Ga4NP2As [Pmm2], using the Ga4NP2Sb cell parameters by PET-OMat-S (machine-learned potential) (remark: without LO-TO splitting) => highest optical phonon frequency at Γ 421 cm-1
Mn-Fe compound Mn2Fe3 [Fmmm], pressure: 6 GPa by PET-OMat-S (machine-learned potential) (remark: without LO-TO splitting) => highest optical phonon frequency at Γ 321 cm-1
Cs2KRbAu2P2 [Pm], pressure: 8 GPa by HSE06 (remark: without LO-TO splitting) => highest optical phonon frequency at Γ 358 cm-1
LiIn2SbTe2 [I-4m2] by HSE06 (remark: without LO-TO splitting) => highest optical phonon frequency at Γ 312 cm-1
TaMoPt4 [Pmmm] by PBEsol (remark: without LO-TO splitting) => highest optical phonon frequency at Γ 199 cm-1
Pt-Cu compound Pt7Cu [Fm-3m] by r2SCAN (remark: without LO-TO splitting) => highest optical phonon frequency at Γ 207 cm-1
Ca-Ag-Sn compound CaAg2Sn [P4/mmm] by PBEsol (remark: without LO-TO splitting) => highest optical phonon frequency at Γ 209 cm-1
V-Mo-Cr compound V2MoCr [Fm-3m], -0.75% strain applied along the [110] axis by r2SCAN (remark: without LO-TO splitting) => highest optical phonon frequency at Γ 307 cm-1
KH4WNS4 [I-4] by r2SCAN+D3(BJ) (remark: without LO-TO splitting) => highest optical phonon frequency at Γ 3215 cm-1
Ga4AlP3As2 [Imm2] by MACE-MPA-0 (machine-learned potential) (remark: without LO-TO splitting) => highest optical phonon frequency at Γ 409 cm-1
manganese indium gallium carbide (Mn6InGaC2) [Fm-3m], -2% strain applied along the [001] axis by PET-OMat-S (machine-learned potential) (remark: without LO-TO splitting) => highest optical phonon frequency at Γ 716 cm-1
silver gold tin antimonide (Ag2Au2SnSb) [P4mm] by MACE-MPA-0 (machine-learned potential) (remark: without LO-TO splitting) => highest optical phonon frequency at Γ 120 cm-1
magnesium mercury zinc telluride (MgHg3ZnTe5) [R3m], pressure: 4.5 GPa by PET-OMat-S (machine-learned potential) (remark: without LO-TO splitting) => highest optical phonon frequency at Γ 289 cm-1
Rb2SnBrI3 [Immm], using the Cs2SnBrI3 cell parameters by PBEsol (remark: without LO-TO splitting) => highest optical phonon frequency at Γ 109 cm-1
HfTiAg [P4/nmm] by PBEsol (remark: without LO-TO splitting) => highest optical phonon frequency at Γ 281 cm-1
chalcopyrite CuGaS2, -0.75% isotropic strain within the (001) plane by r2SCAN (remark: without LO-TO splitting) => highest optical phonon frequency at Γ 365 cm-1 [experimental value: unstrained CuGaS2 (chalcopyrite, I-42d): highest zone-centre phonon = 372 cm⁻¹ (Raman spectroscopy)]
In5P3Sb2 [Imm2] by PET-OMAD-S (machine-learned potential) (remark: without LO-TO splitting) => highest optical phonon frequency at Γ 323 cm-1
cadmium zinc oxide (CdZn6O7) [R3m] by PET-OMAD-S (machine-learned potential) (remark: without LO-TO splitting) => highest optical phonon frequency at Γ 580 cm-1
TaCoNiCu [Pmmm], on the lattice of TaRuNiCu by PBEsol (remark: without LO-TO splitting) => highest optical phonon frequency at Γ 207 cm-1
Ag2IrNiCu2Al2 [P-4m2] by PBEsol (remark: without LO-TO splitting) => highest optical phonon frequency at Γ 279 cm-1
cadmium lead gallium oxide (CdPb3Ga4O10) [P1] by SevenNet-0 (machine-learned potential) (remark: without LO-TO splitting) => highest optical phonon frequency at Γ 681 cm-1
HHgOF [Pnma] by HSE06 (remark: without LO-TO splitting) => highest optical phonon frequency at Γ 3513 cm-1
scandium gallium nitride (ScGaN2) [P2/m], +2.4% biaxial (100) strain at constant perpendicular cell length by HSE06 (remark: without LO-TO splitting) => highest optical phonon frequency at Γ 694 cm-1
Hf2S3Se [Pm] by r2SCAN+D3(BJ) (remark: without LO-TO splitting) => highest optical phonon frequency at Γ 326 cm-1
magnesium mercury selenide (MgHgSe2) [P-4m2] by PBEsol (remark: without LO-TO splitting) => highest optical phonon frequency at Γ 278 cm-1
In-Cu-Sn compound InCuSn [F-43m] by PET-OMat-S (machine-learned potential) (remark: without LO-TO splitting) => highest optical phonon frequency at Γ 133 cm-1
Nb-Rh compound NbRh [P4/mmm], +2.4% shear, axes [100] and [001] by HISS (remark: without LO-TO splitting) => highest optical phonon frequency at Γ 232 cm-1
L12 Fe3Pt [Pm-3m], +1.5% biaxial strain in the (111) plane by PBEsol (remark: without LO-TO splitting) => highest optical phonon frequency at Γ 285 cm-1
Cu5Sn2 [P4/mmm] by MACE-MPA-0 (machine-learned potential) (remark: without LO-TO splitting) => highest optical phonon frequency at Γ 194 cm-1
SbGa3P4 [P3m1] by r2SCAN (remark: without LO-TO splitting) => highest optical phonon frequency at Γ 369 cm-1
Nb2Mn3Sn [R-3m], on the lattice of Nb2Mn3Ge by MACE-MPA-0 (machine-learned potential) (remark: without LO-TO splitting) => highest optical phonon frequency at Γ 421 cm-1
BTe [P-3m1] by rVV10 (remark: without LO-TO splitting) => highest optical phonon frequency at Γ 977 cm-1